First-principles data

Mn4Al5Cr3O16 [#10] | r²SCAN+U | formation energy -2.77 eV/atom
AcPt2Al3 [C2/m] | r2SCAN | volume 19.7 Å³/atom
YAc2O4(N3) [#65] | r²SCANh | magnetic moment 0.00 μB/atom
RbAlSi [C2/m] | a learned potential, on a structure that the potential relaxed and DFT didn't | volume by a learned potential, on a structure that it relaxed and DFT didn't 30.43 Å³ per atom | formation energy by a learned potential, on a structure that it relaxed and DFT didn't 0.053 eV per atom | energy above rivals by a learned potential, on a structure that it relaxed and DFT didn't 144 meV per atom
Hf2Co3Si [#194] | r2SCAN | magnetic moment 0.00 μB/atom
W2Ni3B [#194] | r2SCAN | formation energy -0.02 eV/atom
NaEuSnBi [#38] | r2SCAN | largest atomic moment 6.92 μB | magnetisation 0.00 T | size of the spin polarisation at Fermi level 0.0 % | lead of parallel spins over the best other order -6 meV per magnetic atom
clinopyroxene NaCrGe2O6 | r²SCAN+rVV10 (remark: the magnetic order is undecided) | largest atomic moment 2.40 μB | magnetisation 0.31 T | lead of parallel spins over the best other order 0.0 meV per magnetic atom
Sc6TiIn [P-6m2] | PBE | volume 23.1 Å³/atom
MoNi4Rh4 [#139] | PBE | magnetic moment 0.00 μB/atom
Li2CoTiO4 [P2/m] | r²SCAN+U | density 4.20 g/cm³ | energy above competing phases 36 meV/atom
Rb2Li2SiO4 [P-1] | HSE06 | theoretical least direct gap 5.82 eV
Li6PdBr8 [#47] | r2SCAN | volume 23.0 Å³/atom
FeB-type YNi | r2SCAN | volume 20.1 Å³/atom [experiment: volume 20.34 Å³/atom (diffraction)]
CoFeVO5 [#12] | r²SCAN+U | density 3.89 g/cm³ | energy above competing phases 20 meV/atom
La2ZnPdO6 [#14] | PBE | density 7.05 g/cm³ | energy above competing phases -19 meV/atom | cohesive energy 5.36 eV/atom
rutile platinum(IV) oxide | HSE06+D3 | theoretical band gap 0.74 eV [experiment: PtO2 (P-3m1): band gap 1.3 eV (film, optical)]
sodium magnesium hydride [#167] | r2SCAN | theoretical band gap 4.23 eV
AgAlTe2 [P-4m2] | r2SCAN | magnetic moment 0.00 μB/atom
MgAl2H8 [P-3m1] | HSE06 | theoretical least direct gap 6.17 eV
NaMo3S3 [P63/m] | r2SCAN | formation energy -0.86 eV/atom
RaCdSiTe4 [#3] | HSE06+D3 | formation energy -0.65 eV/atom
Ca2BC2N2(CN) [#160] | r²SCAN+rVV10 | volume 16.4 Å³/atom
K4MnTe2Cl2 [#131] | r²SCAN+rVV10 | largest atomic moment 4.26 μB | magnetisation 0.00 T | lead of parallel spins over the best other order -151 meV per magnetic atom
Ba2SrV2O8 [#160] | r²SCAN+rVV10 | shear modulus 36 GPa | Young's modulus 95 GPa
cinnabar mercuric telluride [#152] | HSE06 | theoretical band gap 1.05 eV [experiment: HgTe (phase not stated): band gap 0.0 eV (zero-gap material)]
Na2S4O6·2H2O [#5] | r²SCAN+rVV10 | formation energy -1.32 eV/atom [experiment: Na2S4O6(H2O)2 (phase not stated): formation enthalpy -550 kcal/mol (298 K)]
w-BN [P63mc] | r2SCAN | density 3.49 g/cm³ | energy above competing phases 78 meV/atom | cohesive energy 6.79 eV/atom [experiment: density 3.49 g/cm³ (wurtzite, 296 K); BN (phase not stated): cohesive energy 1286.9 kJ/mol, or 6.669 eV per atom (atomization enthalpy at 298 K)]
Li2CaSiO4 [I-42m], gap: HSE06 | the Bethe-Salpeter equation (on r²SCAN's bands) | binding energy of the lowest singlet exciton by the Bethe-Salpeter equation 1.106 eV | height of the first bright exciton above the lowest singlet 119 meV | total oscillator strength of the first bright exciton 1.07 per nm³ | best-polarised oscillator strength of the first bright exciton 1.6 per nm³ | height of the lowest singlet exciton above the lowest triplet 252.2 meV
PtPoO4 [#18] | r²SCAN+rVV10 | density 10.08 g/cm³ | energy above competing phases 121 meV/atom | cohesive energy 4.12 eV/atom
PaCCl [P4/nmm] | r²SCAN+rVV10 | density 8.49 g/cm³ | energy above competing phases 19 meV/atom | cohesive energy 6.64 eV/atom
CoS [P42/mmc] | r2SCAN | volume 16.4 Å³/atom [experiment: CoS (P63/mmc): volume 12.66 Å³/atom (diffraction)]